1. GeSi3 (P-4m2), +3% shear strain between [100] and [001]: MN15 calculated smallest direct gap 2.311 eV
2. VSiGe (P3$_{2}$12, trigonal): DFT (PBEsol) lowest optical phonon frequency at Γ (imaginary shown as negative) 129.1 cm-1
3. SrGa$_{4}$O$_{7}$ (C2/c, monoclinic), uniaxial [001] strain of -0.8%: MACE-MPA-0+D3(BJ) (machine-learned potential) volume 14.4 Å³ per atom; vs lab value: unstrained SrGa4O7 (C2/c): volume = 14.11 Å³/atom (diffraction)
4. ZnCd$_{2}$HgS$_{3}$Se (Pm, monoclinic): r2SCAN meta-GGA E$_{f}$ -0.67 eV atom⁻¹
5. LaScSe$_{3}$ (Pnma, orthorhombic): DFT (PBEsol) bulk modulus 65 GPa
6. VRhZn (P4/nmm, tetragonal): r²SCAN+D3(BJ)-ATM average DOS within approximately ±0.4 eV of the Fermi level 0.612 states/eV per atom
7. BiAlS$_{3}$ (P2$_{1}$/m, monoclinic): HSE06 hybrid DFT calculated energy gap 2.18 eV
8. In$_{2}$Ga$_{3}$AsBi$_{4}$ (Imm2, orthorhombic): DFT (PBEsol) calculated energy gap 0.00 eV
9. Hf$_{2}$ZrS$_{4}$Te$_{2}$ (P3m1, trigonal), under 2 GPa: HSE03 calculated energy gap 0.00 eV
10. GaAlN2 (P4/nmm), +0.8% biaxial strain in the (001) plane: DFT (PBEsol) strain-induced change in total energy 1.278 meV atom⁻¹, mean biaxial stress (tension positive) 3.253 GPa
11. LaCaSi$_{4}$ (I$\bar{4}$m2, tetragonal), keeping the SrCaSi$_{4}$ lattice: DFT-LDA average DOS within approximately ±0.2 eV of the Fermi level 0.409 states/eV per atom
12. Ag$_{2}$In$_{2}$STe$_{3}$ (C2, monoclinic), under 1.5 GPa: r2SCAN meta-GGA volume 30.4 Å³ per atom